Simulation summary

Q: What does GGA-PBEsol give for LiNiC2O6 (R-3)?
A: The volume is 8.7 Å³ per atom.

Task: estimate the SG4 result for NbCu2 (I4/mmm).
Answer: volume 13.5 Å³ per atom

Q: What does GGA-PBEsol give for Mg2AgF5 (Cmcm) (biaxially strained by -2% in the (001) plane)?
A: The volume is 12.2 Å³ per atom.

Task: estimate the r²SCAN+rVV10 result for SnPtS3Te (P3m1) (uniaxial strain ε = -0.8% along [11-20]).
Answer: volume 22.9 Å³ per atom

Task: estimate the vdW-DF-cx result for Cs3SeO4F (I4/mcm).
Answer: volume 21.4 Å³ per atom

Q: What does r²SCAN give for SrLa2Cu3Ag3 (P-62m) (-1.6% uniaxial strain along [11-20])?
A: The volume is 23.3 Å³ per atom.

Task: estimate the r²SCAN result for NiPbH6 (R-3m) (biaxially strained by +1.2% in the (10-10) plane).
Answer: volume 9.3 Å³ per atom

Task: estimate the r²SCAN result for MgMnCoPt (F-43m).
Answer: volume 14.2 Å³ per atom

Q: What does GGA-PBEsol give for NbIr2Rh (Cmcm)?
A: The volume is 14.5 Å³ per atom.

Q: What does GGA-PBEsol give for Na2ThP2 (P-3m1)?
A: The volume is 24.0 Å³ per atom.

Task: estimate the WC result for CaTcF6 (R-3).
Answer: volume 17.8 Å³ per atom

Q: What does HSE give for B2 MnPd (biaxially strained by -2% in the (111) plane) (remark: not the ground state)?
A: The volume is 15.2 Å³ per atom.
Experimentally, unstrained MnPd (Pm-3m) has a volume of 15.63 Å³/atom (diffraction).

Task: estimate the r²SCAN result for Zn2AuGaSe4 (I-42m).
Answer: volume 23.6 Å³ per atom

Q: What does GFN1-xTB (tight binding) give for Ti4AlC2N3 (R3m)?
A: The volume is 8.9 Å³ per atom.

Q: What does GGA-PBEsol give for HfCrNb2C4 (C2/m) (spins antiparallel between neighbouring (001) planes)?
A: The volume is 10.7 Å³ per atom.

Q: What does r²SCAN give for MnNi3Co (I4mm)?
A: The volume is 11.4 Å³ per atom.

Task: estimate the vdW-DF-cx result for Y2O2Te (I4/mmm) (biaxially strained by -1% in the (110) plane).
Answer: volume 18.4 Å³ per atom

Q: What does rev-vdW-DF2 give for C3BrN (P21/m)?
A: The volume is 18.6 Å³ per atom.

Q: What does GGA-PBEsol give for Co5AlSi4 (P4/mmm)?
A: The volume is 10.6 Å³ per atom.

Task: estimate the r²SCAN result for Pt2Pd3Cu (P4/mmm).
Answer: volume 14.4 Å³ per atom

Q: What does r²SCAN give for Cu3BS4 (I-42m)?
A: The volume is 15.7 Å³ per atom.

Q: What does HSE give for VRh (P4/mmm) (-1% uniaxial strain along [100])?
A: The volume is 13.1 Å³ per atom.
When unstrained VRh (P4/mmm) is measured, the volume is 13.58 Å³/atom (diffraction).

Task: estimate the PET-OMat-S (machine-learned potential) result for TaMnIr2 (Pmmm) (at 4 GPa) (remark: not the ground state).
Answer: volume 14.5 Å³ per atom

Task: estimate the HSE12s result for CaYLi2In2 (P-3m1).
Answer: volume 25.7 Å³ per atom